DFT results

HSE06 hybrid DFT predicts that a nickel dopant on a cobalt site in a sheet of gold cobalt fluoride (AuCoF6) (1 in every 4 substituted) (remark: doubtful: two programs disagree under PBEsol) has a net spin moment of the cell of 13 μB. optB86b-vdW gives niobium tungsten molybdenum carbide (NbW3MoC5) in P3m1, #156 a density of states within about 0.4 eV of the Fermi level of 0.311 states/eV per atom. SOGGA predicts that a chlorine dopant on a selenium site (next to 2 Pt and 1 Ta) in a sheet of TaPtS2Se2 (12.5% Cl-doped) has a density of states within about 0.4 eV of the Fermi level of 0.239 states/eV per atom. HLE17 predicts that a 2D form of zinc molybdenum fluoride (ZnMoF6) in C2/m, #12 (1L) has a theoretical band gap of 0.60 eV. rVV10 gives a sheet of WMoS3Se in Cm (5 layers) (remark: doubtful) a work function of 5.75 eV. r2SCAN meta-GGA predicts that a neutral yttrium monovacancy (14-fold site) in Y-Ru-Ni compound Y3Ru2Ni in P4/mmm, #123 (supercell of 24 atoms) has a density of states within about 0.4 eV of the Fermi level of 0.773 states/eV per atom. HSE06 hybrid DFT gives a (100)-oriented surface of Co-Pt compound Co2Pt in Pnma, #62 (film thickness 10.3 Å) a theoretical band gap of 0.00 eV. GGA-PBEsol gives tungsten(IV) oxide in P2_1/c, #14 a density of states within about 0.4 eV of the Fermi level of 0.217 states/eV per atom. r2SCAN meta-GGA predicts that a neutral uranium monovacancy in uranium rhenium silicide (U4Re7Si6) in Im-3m, #229 (supercell of 34 atoms) has a density of states within about 0.4 eV of the Fermi level of 0.786 states/eV per atom. mBEEF gives the (001) surface of BiRhO3 in Pnma (10.6 Å film) a theoretical band gap of 0.63 eV. As measured, bulk BiRhO3 (Pnma) has a band gap of 1.3 eV (powder, diffuse reflectance). r2SCAN+SOC gives scandium ruthenium cobalt carbide (ScRuCo2C) in P4/mmm, #123 a magnetic moment of 0.31 μB/atom. r2SCAN meta-GGA predicts that a potassium dopant on a lanthanum site (next to 3 As, 2 Bi and 1 Te) in La6BiAs3Te2 in P-1, #2 (1 in every 18 substituted) has a density of states within about 0.4 eV of the Fermi level of 0.302 states/eV per atom. PET-MAD-S 1.6 (machine-learned potential) predicts that SrPS4 in P-1 has a lowest optical phonon at the zone centre (negative if imaginary) of 46.74 cm⁻¹. HSE06+D3(BJ) predicts that VSeSH in Pm, #6 has a theoretical band gap of 1.45 eV. HSE06 hybrid DFT predicts that BaFeNiP2O8 in R3, #146 (remark: doubtful: the run may have ended in a false, metastable or unconverged electronic or spin state) has a theoretical band gap of 0.00 eV. GGA-PBEsol gives the W-Pt-Ni compound W2Pt4Ni3 in C2/m, #12 a formation energy of -0.29 eV/atom. Stillinger-Weber (force field) predicts that CdZn3SeS2Te in Imm2, #44 has a transverse speed of sound in a polycrystal of 2.591 km/s and an elastic Debye temperature of 299.1 K. r2SCAN meta-GGA predicts that the (010) Hg3Zn2Se2Te3 surface in Cm, #8 (film thickness 4.3 Å) has a surface energy of 0.16 J/m2. AM05 gives a neutral arsenic monovacancy (site 5 of 7) in indium gallium aluminum arsenide (InGa5AlAs7) in R3m, #160 (supercell of 42 atoms) (remark: doubtful) a net spin moment of the cell of 0.001 μB and a largest spin moment on one atom of 0.000 μB. r2SCAN meta-GGA predicts that a (110)-oriented surface of Rh-Pd compound Rh3Pd in P4/mmm, #123 (film thickness 3.8 Å) has a density of states within about 0.2 eV of the Fermi level of 2.285 states/eV per atom. BEEF-vdW predicts that a titanium dopant on a molybdenum site (next to 4 Mo and 4 Nb) in Nb-Mo compound Nb7Mo5 in Cmmm, #65 (1 in every 10 substituted) has a density of states within about 0.4 eV of the Fermi level of 0.977 states/eV per atom. HSE06 hybrid DFT gives the (110) surface of ZrMoO4 in I41/amd (5.3 Å film) an ionization potential of 4.92 eV. HSE06 hybrid DFT predicts that a (010)-oriented surface of Sr-La-Au compound SrLaAu3 in Cmcm, #63 (film thickness 14.3 Å) has a theoretical band gap of 0.00 eV. r2SCAN meta-GGA predicts that a neutral carbon-on-silicon antisite defect (site 4 of 5) in Ge2Si5C in P3m1, #156 (supercell of 32 atoms) has a mean outward shift of the defect site's first shell of neighbours of -0.281 Å and a largest shift of a host atom of 0.328 Å. mBEEF predicts that Cr4FeAl6 in Immm (remark: not the ground state) has a theoretical band gap of 0.00 eV. rVV10 predicts that Fe substituting for Co in YCoAl5 in P4/mmm (25% Fe) has a density of states within about 0.4 eV of the Fermi level of 0.330 states/eV per atom. HSE06 hybrid DFT predicts that the (010) Cd3S2Se surface in Cc, #9 (film thickness 7.3 Å) has a theoretical smallest direct gap of 2.449 eV. HSE06 hybrid DFT gives Fr2ScAgCl6 in Fm-3m a formation energy of -1.92 eV/atom. GGA-PBEsol gives the Mn-Co-Rh-Al compound MnCoRh2Al4 in I4mm, #107 a volume of 12.5 Å³/atom. r2SCAN meta-GGA predicts that a neutral Ni vacancy (next to 4 Co, 5 Ge and 4 Ni) in CoNiGe in Pmc21 (24-atom cell) has a density of states within about 0.4 eV of the Fermi level of 0.774 states/eV per atom. GGA-PBEsol predicts that the (101) cadmium(II) telluride surface in P4_2/mnm, #136 (film thickness 11.9 Å) has an electron affinity of 3.91 eV. Experiment gives CdTe (cubic, F-43m) an electron affinity of 4.28 eV. r2SCAN meta-GGA gives a neutral zinc-on-scandium antisite defect in Mg-Sc-Cu-Zn compound MgScCuZn in F-43m, #216 (supercell of 32 atoms) a mean outward shift of the defect site's first shell of neighbours of -0.116 Å and a largest shift of a host atom of 0.137 Å.